Compound & Space group & Case & Method & Remark & Result & expt. \\
\hline
Mo$_{4}$Cr$_{3}$ & P6/mmm & - & r²SCAN & - & DOS within ~0.4 eV of E$_{F}$ 0.896 states/eV per atom & - \\
FrCuAs & C2/m & (110) surface, 11.9 Å thick film & GGA-PBEsol & - & DOS within ~0.2 eV of E$_{F}$ 0.646 states/eV per atom & - \\
LaPbO2Cl & P21/m & (010) surface, 8.2 Å film & r²SCAN & - & conduction band minimum below the vacuum level 1.71 eV & - \\
Ti$_{2}$NbZn & I4/mmm & - & PET-MAD-S 1.6 (machine-learned potential) & - & C$_{44}$ 53.45 GPa; Hill-averaged Poisson ratio 0.341; longitudinal sound speed in the polycrystalline material 5.117 km/s; polycrystalline transverse sound velocity 2.512 km/s; elastic Debye temperature θ$_{D}$ 330.9 K & - \\
Rh$_{3}$CrAs$_{4}$ & Pm & - & PET-OMat-S (machine-learned potential) & - & volume per atom 15.7 Å^3/atom & - \\
HfPd6Zn5 & Cmmm & - & HSEsol & - & DOS within ~0.4 eV of E$_{F}$ 0.235 states/eV per atom & - \\
Nb$_{8}$V$_{2}$Mo & C2/m & (100) surface, 15.1 Å thick film & GGA-PBEsol & - & γ$_{surf}$ 2.78 J/m^2 & - \\
FeCoPt & P-6m2 & (11-20) surface, 10.2 Å thick film & GGA-PBEsol & - & magnetic moment per atom 1.67 μB/atom & - \\
FeIr$_{2}$ & C2/m & - & GGA-PBEsol & not the ground state & volume per atom 13.0 Å^3/atom & - \\
CsRbOsO$_{4}$ & I-4 & (100) surface, 6.6 Å thick film & HSEsol+SOC & doubtful: it includes the strain energy of another functional's geometry & γ$_{surf}$ 0.13 J/m^2 & - \\
HfSeTe & P2$_{1}$/m & 2D sheet, 2L & HSE06+D3(BJ) & doubtful: this k-mesh is coarse for a metal & valence band maximum below the vacuum level 5.20 eV & - \\
TiMnFe$_{4}$ & F-43m & neutral Mn-site vacancy (V$_{Mn}$), 24 atoms/cell & GGA-PBEsol & doubtful & DOS within ~0.4 eV of E$_{F}$ 1.021 states/eV per atom; degree of spin polarisation around E$_{F}$ 14.63 %; cell spin magnetic moment 33.4 μB; highest spin moment of any atom 3.256 μB & - \\
Sr$_{2}$SnO$_{4}$ & P4$_{2}$/ncm & Cr substitutional on Sn (Cr$_{Sn}$), on 1 of 4 sublattice sites & PBEsol+DMFT & - & largest long-lived d-shell local moment in the paramagnetic state 2.064 μB; maximum instantaneous local moment of a d shell 2.379 μB & - \\
SnWMoSeS$_{5}$ & Cm & - & rev-vdW-DF2 & - & formation energy from the elements -0.59 eV/atom & - \\
Al$_{2}$Ga$_{2}$PAs$_{2}$Sb & P1 & - & evGW@r2SCAN & - & calculated VBM–CBM gap 1.70 eV & - \\
TaNb$_{4}$Si$_{3}$ & I4/mcm & - & HSEsol & - & calculated VBM–CBM gap 0.00 eV & - \\
α-CuInSe$_{2}$ & - & - & LDA & - & G$_{VRH}$ 24.36 GPa; Young's modulus (Voigt–Reuss–Hill average) 65.33 GPa; C$_{11}$ 87.68 GPa; C$_{12}$ 58.50 GPa; C$_{13}$ 58.75 GPa; C$_{33}$ 87.96 GPa & shear modulus 21.81 GPa (polycrystal, 295 K, from pulse-echo speeds of sound), Young's modulus 58.94 GPa (polycrystal, 295 K, from pulse-echo speeds of sound) \\
La$_{3}$Al$_{3}$Si & Imm2 & (010) surface, 11.0 Å thick film & HSE & - & calculated VBM–CBM gap 0.00 eV & - \\
IrGaO4 & I41md & - & GGA-PBEsol & - & C$_{33}$ 457.0 GPa; C$_{44}$ 108.3 GPa; Hill-averaged Poisson ratio 0.319 & - \\
KZrF5 & Immm & (001) surface, 4.6 Å film & r²SCAN & - & γ$_{surf}$ 0.19 J/m^2 & - \\
LaAgCuGe$_{2}$ & I-4m2 & (100) surface, 8.5 Å thick film & LDA & doubtful: it includes the strain energy of another functional's geometry & γ$_{surf}$ 1.43 J/m^2 & - \\
TiPt$_{7}$ & I4/mmm & (100) surface, 5.8 Å thick film & r²SCAN & - & WF 5.37 eV & - \\
La$_{2}$Rh$_{2}$Zn & - & thin (001)-oriented layer, slab thickness of about 12 Å, indexed in the ordered cell, Rh atoms nearest the surface replaced with Pt & HSE & - & calculated VBM–CBM gap 0.00 eV & - \\
Ta6Mo & R-3 & (10-11) surface, 8.2 Å film & HSE & - & calculated VBM–CBM gap 0.00 eV & - \\
HfZrS3Se & C2/m & sheet, 2 layers & HSE06+D3 & - & valence band maximum below the vacuum level 6.59 eV & - \\
Sr$_{2}$Zn$_{2}$P$_{3}$ & P-1 & Sn substitutional on P (Sn$_{P}$) (4-fold site), on 1 of 12 sublattice sites & PBE0 & doubtful & cell spin magnetic moment 0.500 μB; highest spin moment of any atom 0.102 μB & - \\
HfZr3Sb2P2 & P3m1 & - & TM & - & DOS within ~0.4 eV of E$_{F}$ 0.285 states/eV per atom & - \\
Ti$_{2}$W$_{2}$C$_{3}$ & C2/m & (110) surface, 8.7 Å thick film & r²SCAN & - & WF 3.26 eV & - \\
CaFe$_{2}$SiP & I4mm & - & PET-OMat-S (machine-learned potential) & - & bulk modulus B$_{0}$ 99 GPa & - \\
Cu$_{3}$Sn & P6$_{3}$/mmc & Mg substitutional on Sn (Mg$_{Sn}$), on 1 of 6 sublattice sites & GGA-PBEsol & - & DOS within ~0.4 eV of E$_{F}$ 0.290 states/eV per atom & - \\
Ga3Al3P4As2 & Cm & neutral Ga-on-As antisite (site 2 of 2), 36-atom cell, from the pure elements & GGA-PBEsol & doubtful & formation enthalpy 2.62 eV & - \\
Cr & Pm-3n & substitutional Mo dopant (Mo$_{Cr}$) (14-fold site), on 1 of 32 sublattice sites & HSE & - & ΔE$_{sub}$ 0.49 eV & - \\